r²SCAN predicts that the (10-10) surface of Bi6TeO12 (space group R-3) has a γ_surf of 0.31 J m-2.
r²SCAN+rVV10 gives orthorhombic Dy₃NSe₃ (space group Pnma) an interband spacing to the next-higher band at the electron band edge of 0.42 eV, a minimum VB1–VB2 splitting over states near the VBM of 0.00 eV, a lowest hole effective mass in any crystal direction of 0.60 m₀, a highest hole effective mass in any crystal direction of 1.53 m₀, a magnitude of the exchange splitting of the valence band edge of 0.00 eV and a VB1–VB2 splitting at the VBM of 0.01 eV.
r²SCAN+rVV10 predicts that orthorhombic BaHgSnS₄ (space group Ama2) has a ρ of 4.97 g/cm³, a ΔE vs. competing phases of 4 meV/atom and a cohesion energy of 3.72 eV/atom. Experiment gives BaHgSnS4 (β, orthorhombic) a density of 4.96 g/cm³ (directly measured density).
the RPA on a reaction (on r²SCAN's orbitals) predicts that monoclinic indium disilicate (space group C2/m) (reaction: release_O2) has a RPA decomposition energy per O₂ released of 6.36 eV per molecule.
r²SCAN gives a cubic lanthanum oxyfluoride(211) slab (space group F4̄3m) a γ_surf of 1.01 J m-2.
r²SCAN gives rhombohedral cadmium orthosilicate (space group R3̄) a magnetization M of 0.00 μ_B/atom.
r²SCAN gives a monoclinic OsAsSe(001) slab (space group P2₁/c) a work function Φ of 4.85 eV.
r²SCANh predicts that orthorhombic Ba₂ZrS₄ (space group Pnma) (NM calculation) has a theoretical Eg^dir of 3.36 eV and a ρ of 3.87 g/cm³.
G0W0 with spin-orbit coupling gives rhombohedral GeAs₂Te₄ (space group R3̄m) a theoretical E_gap of 0.28 eV.
r²SCAN gives the (211) surface of MnGe2Se4 (space group Pnma) (remark: may be polar) a γ_surf of 0.30 J m-2.
r²SCAN gives hexagonal Sc₂BiSe (space group P6̄m2) a magnetization M of 0.00 μ_B/atom.
r²SCAN+rVV10 predicts that Sb5Se5S2 (space group C2/m) has a ρ of 5.47 g/cm³, a ΔE vs. competing phases of 87 meV/atom, a cohesion energy of 3.01 eV/atom and a density of states at the Fermi level of 0.19 per eV per atom.
r²SCAN+D4 predicts that monoclinic LuSb₂₄As₇S₄₈ (space group Cm) has a magnetization M of 0.00 μ_B/atom.
r²SCAN gives monoclinic MnFe₅Al₄ (space group C2/m) a ρ of 5.70 g/cm³, a ΔE vs. competing phases of 79 meV/atom, a cohesion energy of 4.27 eV/atom and a density of states at the Fermi level of 0.63 per eV per atom.
HSE06 gives La4N3S (space group R-3m) a V/N of 20.0 A^3/atom.
r²SCAN+rVV10 predicts that orthorhombic Ca₂CdAs₂ (space group Cmc2₁) has a theoretical E_gap of 1.36 eV. In the lab, it shows a band gap of 1.0 eV (UV/vis absorption).